compound  space group  case  functional  remark  result  experimental value
HgMnTe2(11-20) slab  R-3m, no. 166  film thickness 7.6 Å  GGA-PBEsol  -  γ_surf 0.47 J/m^2  -
clinopyroxene magnesium metagermanate  -  Pb_Mg defect (site 1 of 2), 8.33% Pb-doped  HSE  -  computed largest E_g near the Fermi energy 3.005 eV; computed E_gap (HOMO-LUMO) 3.005 eV  undoped MgGeO3 (Pbca): optical gap = 5.68 eV (polycrystal, 295 K, diffuse reflectance)
Hg2ZnO3  Cmc21  neutral Zn vacancy, 36-atom cell  HSE  doubtful  total spin magnetic moment of the cell 2 Bohr magnetons  -
Pt2RhCoFe8  C2/m, no. 12  -  mBEEF  doubtful: it includes the strain energy of another functional's geometry  enthalpy of formation -0.24 eV atom⁻¹  -
Cu5Sc6Mg(010) slab  Cmmm, no. 65  film thickness 6.9 Å  r²SCAN  -  WF 3.49 eV  -
Pd2B  Pnnm, no. 58  W_Pd defect, 1 of 16 replaced  GGA-PBEsol  -  electronic DOS in a window of about ±0.4 eV centered on the Fermi energy 0.346 states/eV per atom  -
ZrTi4Ir  C2/m  Mo substituting for Ti (13-fold site), 1 in 24  HSE  -  electronic DOS in a window of about ±0.4 eV centered on the Fermi energy 0.611 states/eV per atom  -
Cr3WB4  Pc  -  BEEF-vdW  -  mean atomic volume 9.0 Å³/atom  -
CsPS3  Immm  -  HSE  -  computed largest E_g near the Fermi energy 3.054 eV; computed E_gap (HOMO-LUMO) 3.054 eV  -
Pt2Si  P31m  Fe substituting for Pt (11-fold site), 1 in 18  HSE  -  electronic DOS in a window of about ±0.4 eV centered on the Fermi energy 0.125 states/eV per atom; spin polarization near the Fermi level -18.74 %; total spin magnetic moment of the cell 3.01 Bohr magnetons; highest spin magnetic moment among all atomic sites 3.011 Bohr magnetons  -
In3P2O8  I-43d, no. 220  Si_P defect, 1 of 8 replaced  HSE  -  computed largest E_g near the Fermi energy 3.725 eV; computed E_gap (HOMO-LUMO) 0.000 eV; total spin magnetic moment of the cell 1 Bohr magnetons; highest spin magnetic moment among all atomic sites 0.074 Bohr magnetons  -
NiCo(100) slab  Pnma, no. 62  film thickness 8.5 Å  AM05  doubtful: it includes the strain energy of another functional's geometry  γ_surf 2.87 J/m^2  -
KLiCu2Cl4  I222  (001) surface, 16.0 Å film  HISS  -  computed E_g^dir 4.532 eV  -
ordered Zr0.5Ti1.5Mn  P4/mmm, no. 123  -  MS-PBEl  -  electronic DOS in a window of about ±0.4 eV centered on the Fermi energy 1.016 states/eV per atom  -
ordered Si0.5Ge0.25Sn0.25(100) slab  P2/m, no. 10  13.3 Å film with H-terminated surfaces  r²SCAN  -  nucleus-to-nucleus film thickness excluding hydrogen atoms 11.06 Å; shortest distance between non-H atoms 2.362 Å  -
Al4N3P  P3m1, no. 156  Ge_P defect, 1 of 4 replaced  r²SCAN  -  a 3.230 Å; lattice parameter c 11.00 Å; average distance from the dopant site to its 4 nearest neighbors 2.363 Å; relative change in volume per atom -0.100 %  -
SnGa8(110) slab  I4/mmm, no. 139  film thickness 6.1 Å  r²SCAN  -  mean NN distance 2.847 Å; film thickness measured between the outermost atomic centers 4.144 Å; minimum atomic pair distance r_min 2.792 Å  -
InCuPtMg(110) slab  F-43m, no. 216  film thickness 11.2 Å  r²SCAN  -  electronic DOS in a window of about ±0.2 eV centered on the Fermi energy 0.333 states/eV per atom  -
Pd4As  P-421c  (101) surface, 7.6 Å film  HSE  doubtful: it includes the strain energy of another functional's geometry  γ_surf 1.37 J/m^2  -
Mg2La3Ga9  C2/m  neutral Mg-on-Ga antisite (3-fold site), 28-atom cell  r²SCAN  -  average outward movement of the atoms coordinating the defect site 0.083 Å; maximum atomic displacement in the host lattice 0.302 Å  -
NiPdCoFe(110) slab  P4mm, no. 99  film thickness 3.6 Å  HSE  doubtful: it includes the strain energy of another functional's geometry  γ_surf 1.66 J/m^2  -
Sr2CrNbO6  C2/m  N substituting for O (5-fold site), 1 in 18  HSE  not the ground state  computed E_gap (HOMO-LUMO) 1.366 eV; total spin magnetic moment of the cell 8 Bohr magnetons; highest spin magnetic moment among all atomic sites 2.786 Bohr magnetons  -
InPt2Ba2  C2/c, no. 15  -  GGA-PBEsol  -  Debye characteristic temperature from elastic data 172.8 K  -
AuNiBa2As2  P-6m2, no. 187  neutral V_Ni defect, 24-atom host supercell  GGA-PBEsol  -  electronic DOS in a window of about ±0.4 eV centered on the Fermi energy 0.454 states/eV per atom  -
gallium tantalate(100) slab  Pna21, no. 33  film thickness 8.4 Å  HSE  -  computed E_g^dir 4.172 eV  -
SbTeBr  P3m1  sheet, 2 layers  N12  -  computed band gap E_g 0.52 eV  -
Ga2AsBi(110) slab  I-42d, no. 122  film thickness 10.6 Å  EV93  -  ionization potential (IP) 4.09 eV  -
selenium dioxide  Pmc21, no. 26  -  GW (G0W0@r2SCAN)  -  onset of the high-absorption region (α ≥ 10/μm) 6.320 eV; R at 589 nm 10.56 %; n at 589 nm 1.963; extinction coefficient at 589 nm 0.000; n at 193 nm 3.149; extinction coefficient at 193 nm 0.322  SeO2 (P42/mbc): refractive index = 1.76 (at 589 nm)
PbRb2Te2  Ibam, no. 72  neutral V_Rb defect, 30-atom host supercell  DD-PBE0  doubtful: the k-mesh, or the interpolation on it, may be too coarse  computed largest E_g near the Fermi energy 1.693 eV; computed E_gap (HOMO-LUMO) 0.639 eV  -
Al2Fe3Si(10-10) slab  P63/mmc, no. 194  film thickness 4.1 Å  HISS  -  electronic DOS in a window of about ±0.2 eV centered on the Fermi energy 0.095 states/eV per atom; spin polarization near the Fermi level 76.74 %; highest spin magnetic moment among all atomic sites 3.015 Bohr magnetons  -
Pt3Co(100) slab  I4/mmm, no. 139  film thickness 5.7 Å  MACE-MPA-0 (machine-learned potential)  -  γ_surf 2.02 J/m^2  -
Al3Ga8  C2/m, no. 12  -  HSE  -  computed band gap E_g 0.00 eV  -